When TiIn (#11) is calculated with MS2, the calculated Eg is 0.00 eV.
We ran HSE06 on ScCu4Cd (#216) and found that its bulk modulus is 107 GPa.
We ran HSE06 on YCo4Ga (#216) (under uniaxial strain of -3% in the [001] direction, other dimensions fixed) and found that its calculated Eg is 0.00 eV.
When La2YLuO6 (#187) is calculated with r2SCAN, the ε∞ (isotropic average) is 3.404, the direction-averaged n(0) is 1.845 and the extraordinary minus ordinary refractive index is 0.231.
We ran SG4 on Nb2Sn (#65) (cell parameters taken from Hf2Sn) and found that its calculated Eg is 0.00 eV.
We ran PBEsol on barium hexafluorostannate (BaSnF6) (#166) and found that its single-crystal elastic constant C33 is 111.5 GPa, its single-crystal elastic constant C44 is 17.16 GPa, its ν (Hill average) is 0.320, its isotropic aggregate VP is 4.074 km s⁻¹, its vt (polycrystal) is 2.098 km s⁻¹ and its Debye temperature from elastic wave velocities is 283.8 K.
We ran PET-MAD-S 1.6 (machine-learned potential) on hexagonal diamond elemental silicon (shear strain of +1.5% between the [1-100] and [0001] directions) (remark: without LO-TO splitting) and found that its highest phonon wavenumber at q = 0 (without LO–TO splitting) is 509 cm-1. In the lab, unstrained Si (4-layer polytype, P63/mmc) shows a highest zone-centre phonon of 516 cm⁻¹ (powder, Raman at room temperature).
We ran SevenNet-0 (machine-learned potential) on Sn3NbGa2N2 (#156) and found that its ΔEf is -0.01 eV per atom.
When LaGd3Y4Bi4 (#12) is calculated with HSE06, the calculated Eg is 0.00 eV.
When Mg3Ga2O6 (#160) is calculated with PET-MAD-S 1.6 (machine-learned potential), the cell volume per atom is 11.1 Å³/atom.
We ran PBEsol on AgGa2AsTe2 (#119) and found that its cell volume per atom is 27.4 Å³/atom.
We ran PBEsol on wurtzite InP (P63mc) (-4.5% biaxial strain in the (10-10) plane) and found that its calculated Eg is 0.49 eV. As measured, InP (P63mc) has a band gap of 1.42 eV (nanostructure, 300 K, photoluminescence).
When WMnFeAl (#216) is calculated with LDA, the cell volume per atom is 11.9 Å³/atom.
When Mg2IrAl3 (P63/mmc) is calculated with r2SCAN, the ρph(300 K) in the ab plane is 32.65 μΩ·cm, the phonon resistivity ρph parallel to c at T = 300 K is 17.46 μΩ·cm, the electron-phonon coupling constant λ is 0.511 and the electronic mean free path at T = 300 K is 6.425 nm.
When A15 Cr3Pt is calculated with PBEsol, the bulk modulus is 285 GPa.
When ordered Sn0.4Si0.2Ge0.4 (#44) is calculated with PBEsol, the empirical-model Hv is 4.937 GPa, the isotropic aggregate VP is 4.445 km s⁻¹, the vt (polycrystal) is 2.527 km s⁻¹ and the Debye temperature from elastic wave velocities is 280.0 K.
We ran PBEsol on NaTl2GaF6 (#164) and found that its bulk modulus is 12 GPa.
When HfNbPtS6 (#156) is calculated with PBEsol+DMFT, the largest screened d-shell local moment in the paramagnetic phase is 0.230 μB, the max. d-shell μ_inst is 1.684 μB and the quasi-particle mass in units of the bare band mass is 1.165.
We ran HISS on ordered PbS0.8Te0.2 (#119) and found that its conduction-band effective mass is 0.68 m₀.
When HgPb2I2Cl2 (#8) is calculated with r2SCAN+rVV10+SOC, the ΔEf is -0.87 eV per atom.
When Cu3Au-type Mn3Ge (-1.2% uniaxial strain parallel to [001]) is calculated with LAK, the net magnetization is 2.93 Bohr magnetons per atom. Experiment gives unstrained Mn3Ge (D0_22, I4/mmm) a saturation moment per atom of 0.23 μB (298 K, composition Mn3.4Ge).
We ran HSE03 on ScCo2Pb (#225) (remark: doubtful) and found that its bulk modulus is 84 GPa.
When Mo2IrSi3 (#123) is calculated with BLYP (remark: doubtful: it includes the strain energy of another functional's geometry), the ΔEf is 0.07 eV per atom.
When Sc2RuAg2 (I4/mmm) is calculated with r2SCAN+SOC, the cell volume per atom is 17.7 Å³/atom.
When Na2InI3 (#71) is calculated with PBEsol, the directional harmonic mean hole mass ⟨1/mh*⟩⁻¹ is 0.470 m₀, the modulus of rigidity (Hill average) is 7.52 GPa, the Young's modulus (Voigt–Reuss–Hill average) is 19.68 GPa, the ν (Hill average) is 0.308 and the isotropic aggregate VP is 2.537 km s⁻¹.
We ran HSE06 on Ru2N (Pnnm) and found that its near-Fermi-level density of states (DOS, window half-width ≈ 0.4 eV) is 0.605 states/eV per atom and its maximum zone-centre vibrational frequency of the computational cell is 624.7 cm-1.
We ran RPA@r2SCAN on Li2SOH2 (#31) and found that its ΔEf is -1.28 eV per atom.
When Sc2HfInC (#123) is calculated with MACE-MPA-0 (machine-learned potential), the single-crystal elastic constant C44 is 92.37 GPa, the ν (Hill average) is 0.199, the isotropic aggregate VP is 5.655 km s⁻¹, the vt (polycrystal) is 3.468 km s⁻¹ and the Debye temperature from elastic wave velocities is 430.6 K.
When Co2NbSi2 (#139) is calculated with HSE12s, the near-Fermi-level density of states (DOS, window half-width ≈ 0.2 eV) is 0.338 states/eV per atom.
We ran r2SCAN on Ruddlesden–Popper Sr4Ti3O10 (biaxial ε∥ = +1.6%, (110) plane) and found that its strain-induced change in total energy is 6.487 meV/atom and its avg. in-plane stress (+ = tension) is 4.992 GPa.
We ran r2SCAN+D3(BJ) on GeScSbSe (#156) and found that its lowest zone-center optical phonon frequency (negative if imaginary) is 12.74 cm-1.
We ran LDA on TiPb2O6 (#162) and found that its ΔEf is -1.83 eV per atom.